* PbZnSSe (P3m1), under uniaxial strain of +1.5% in the [0001] direction: rev-vdW-DF2 theoretical energy band gap 0.42 eV
* Y2ScInN4 (R3m): LDA theoretical energy band gap 0.76 eV
* NbMoRuCo (Pmmm), +1% (100) biaxial strain: LDA theoretical energy band gap 0.00 eV
* NbSSe (P-6m2): vdW-DF2 theoretical energy band gap 0.00 eV
* IrWO5 (Amm2), biaxially strained by +1.6% in the (001) plane, cell otherwise fixed: PBEsol theoretical energy band gap 0.00 eV
* Li2TaNbS6 (R3), +2% biaxial strain in the (0001) plane, other dimensions held: HSE06@PBE theoretical energy band gap 1.90 eV
* Ru4Ir (P-3m1), under uniaxial strain of -0.5% in the [0001] direction: LDA theoretical energy band gap 0.00 eV
* Zn3InGaO6 (R3m): PBEsol theoretical energy band gap 0.31 eV; vs experiment: Zn3InGaO6 (amorphous): optical gap = 2.95 eV (298 K, nominal target composition, film Zn content differs, Tauc plot)
* K3Br2I (I4/mmm): HSE06@PBE theoretical energy band gap 5.01 eV
* LiBaBi (P-6m2): PBE0 theoretical energy band gap 1.46 eV
* Sr2RuFeO6 (P4/mmm): PBE theoretical energy band gap 0.00 eV
* NaMg4LaBi4 (P2/m): HSE06@PBE theoretical energy band gap 0.80 eV
* cubic CsSnBr3 (Pm-3m): PBEsol+D3(BJ) (remark: doubtful: the gap is so narrow that the bands may be crossed or inverted) theoretical energy band gap 0.03 eV
* NaYbS2 (R-3m), uniaxially strained by +2% along [0001], zero transverse strain: HSE06 (remark: 4f levels left out) theoretical energy band gap 3.29 eV; vs experiment: unstrained NaYbS2 (R-3m): optical gap = 2.7 eV (roughly, at an unstated temperature, by optical absorption)
* Sc3GaN4 (P4/mmm): PBE0 theoretical energy band gap 1.99 eV
* ordered TaW0.5Mo1.5 (Amm2), +4.5% [001]/[100] shear strain: r2SCAN+rVV10 theoretical energy band gap 0.00 eV